Calculated properties

We ran r²SCAN on ZrTiCu intermetallic (P4/nmm, tetragonal) and found that its mean atomic volume is 17.1 Å3/atom.

We ran GGA-PBEsol on Zr replacing Al (Zr_Al) in A15 AlMo3 (on 1 of 8 sublattice sites) and found that its substitutional energy is 1.88 eV.

We ran PBEsol+D3(BJ) on a neutral Ba vacancy (next to 6 S) in Ba3OS2 (P-3m1) (24-atom cell) and found that its total magnetic moment per cell is 1.95 μ_B and its maximum site-projected spin moment is 0.151 μ_B.

When the (010) facet of barium manganese fluoride (BaMnF4) (Cmc21, orthorhombic) (15.1 Å slab) is calculated with HSE (remark: not the ground state), the EA is 1.34 eV.

We ran r²SCAN on Ca3Pd2Ag7 intermetallic (C2/m, monoclinic) and found that its cell length a is 9.609 Å, its b is 5.548 Å and its c is 9.774 Å.

When the (111) facet of uranium trisilicide (USi3) (Pm-3m, cubic) (11.5 Å slab) is calculated with r²SCAN, the work function φ is 3.76 eV.

When a sheet of ZrTiSe4 (C2/m) (1 layer) is calculated with r²SCAN, the calculated direct gap E_g,dir is 0.219 eV.

When Sc2NS (P63/mmc, hexagonal) is calculated with optPBE-vdW, the density of states N(E) averaged over approximately E_F ± 0.2 eV is 0.415 states/eV per atom.

We ran GGA-PBEsol on Si replacing Ga (Si_Ga) (site 1 of 3) in Ca3Ga5 intermetallic (P21/m, monoclinic) (on 1 of 20 sublattice sites) and found that its density of states N(E) averaged over approximately E_F ± 0.4 eV is 0.330 states/eV per atom.

We ran v2-sregTM on the (11-20) facet of InBiTe2 (indium bismuth telluride) (R-3m, rhombohedral) (4.5 Å slab) and found that its calculated E_gap is 0.65 eV.

When CaY2AlO (calcium yttrium aluminum oxide) (P4/mmm, tetragonal) is calculated with SevenNet-0 (machine-learned potential), the incompressibility is 84 GPa.

We ran HSE on the neutral Nb vacancy (V_Nb) (site 5 of 5) in Nb11W intermetallic (Immm, orthorhombic) (36-atom host supercell) and found that its density of states N(E) averaged over approximately E_F ± 0.4 eV is 1.054 states/eV per atom.

We ran r²SCAN on the (101) facet of Nb2Rh intermetallic (I4/mcm, tetragonal) (4.0 Å slab) and found that its density of states N(E) averaged over approximately E_F ± 0.2 eV is 1.101 states/eV per atom.

When PbGe11O16 (C222, orthorhombic) is calculated with r²SCAN, the calculated density is 5.416 g/cm^3, the mean NN distance is 1.930 Å, the cell length a is 11.44 Å, the b is 11.59 Å, the c is 5.837 Å and the mean nearest-neighbour (NN) distance of lead for a coordination number of 3 is 2.126 Å.

We ran AM05 on BeLiNaGeSe4 (I-4, tetragonal) (remark: doubtful: the cell and its end members may not have kept one structure) and found that its enthalpy of mixing ΔH_mix from the I-4 end members Na2BeGeSe4 and Li2BeGeSe4 is 10.11 meV atom⁻¹.

When Pb replacing Sn (Pb_Sn) (site 2 of 3) in La2Pd3TiSn4 intermetallic (C222, orthorhombic) (on 1 of 12 sublattice sites) is calculated with GGA-PBEsol, the substitutional energy is 0.77 eV.

When CuGeSiP3 (Cm, monoclinic) is calculated with PET-OMAD-S (machine-learned potential), the lowest Γ-point phonon frequency excluding acoustic modes (imaginary reported as negative) is 88.64 1/cm.

We ran SCAN+rVV10 on Co replacing Mg (Co_Mg) in magnesium aluminate (MgAl2O4) (Cmcm, orthorhombic) (on 1 of 6 sublattice sites) and found that its calculated largest eigenvalue gap in the neighborhood of the Fermi level is 2.551 eV and its calculated energy gap between occupied and unoccupied states is 2.551 eV.

When SrTiO3 (Pm-3m) is measured, the electron affinity is 3.9 eV. We ran r²SCAN on the (010) facet of strontium titanate (SrTiO3) (P21/m, monoclinic) (5.8 Å slab) and found that its EA is 1.30 eV.

We ran PET-OMat-S (machine-learned potential) on Ba2In intermetallic (Pnma, orthorhombic) and found that its mean atomic volume is 45.2 Å3/atom.

When Sn replacing Ge (Sn_Ge) (site 2 of 3) in calcium metagermanate wollastonite (on 1 of 6 sublattice sites) is calculated with LDA (remark: doubtful: it includes the strain energy of another functional's geometry), the substitutional energy is 1.51 eV.

When NiCuAl2 intermetallic (Fm-3m, cubic) is calculated with r²SCAN, the density of states N(E) averaged over approximately E_F ± 0.4 eV is 0.228 states/eV per atom.

When Br substituting for Se (site 1 of 3) in Sc4SSe5 (C2/m) (1 in 15) is calculated with GGA-PBEsol (remark: doubtful: it relaxed to a cell whose proportions differ from the given one's by over 8%), the density of states N(E) averaged over approximately E_F ± 0.4 eV is 0.102 states/eV per atom.

When Br replacing Te (Br_Te) in beryllium telluride (BeTe) (F-43m, cubic) (on 1 of 27 sublattice sites) is calculated with GGA-PBEsol (remark: doubtful), the substitutional energy is 1.19 eV.

Experiment gives TmS (Fm-3m) an ordered moment of 4 μB (powder, for Tm, 1.7 K, neutron diffraction). When NaCl-type thulium monosulfide is calculated with r²SCAN, the average Fermi velocity is 0.750 10⁵ m/s, the degree of spin polarisation around E_F is -92.93 % and the maximum site-projected spin moment is 1.253 μ_B.

We ran SOGGA on In substituting for Ge (4-fold site) in Sr2ScIr4Ge3 (P-4m2) (1 in 12) and found that its density of states N(E) averaged over approximately E_F ± 0.4 eV is 0.384 states/eV per atom.

We ran BLYP on the neutral B vacancy (V_B) (site 3 of 7) in B7P4AsSb2 (Cm, monoclinic) (42-atom supercell, elemental reference states) (remark: doubtful: it includes the strain energy of another functional's geometry) and found that its ΔE_f is 1.83 eV.

We ran TPSS on Cr5MgTe3Se5 (Cm, monoclinic) and found that its degree of spin polarisation around E_F is 94.68 % and its maximum site-projected spin moment is 3.481 μ_B.

We ran PBEsol+D3 on the (100) facet of Sr4PbSe5 (strontium lead selenide) (I4/m, tetragonal) (4.9 Å slab) (remark: doubtful: it includes the strain energy of another functional's geometry) and found that its surface formation energy is 0.76 J/m^2.

When ordered Ba0.75Sr0.25PtTe (C2/m, monoclinic) is calculated with PET-MAD-S 1.6+D3(BJ) (machine-learned potential), the mean atomic volume is 28.1 Å3/atom.

We ran GGA-PBEsol on a (101) film of FePt4Pd intermetallic (approx. thickness 11 Å, Au instead of the outermost Pt) and found that its net magnetic moment μ is 0.60 Bohr magnetons per atom.

We ran GGA-PBEsol on the neutral Hf vacancy (V_Hf) (13-fold site) in Hf6MnSn2 intermetallic (P-62m, hexagonal) (27-atom supercell, elemental reference states) and found that its ΔE_f is 2.35 eV.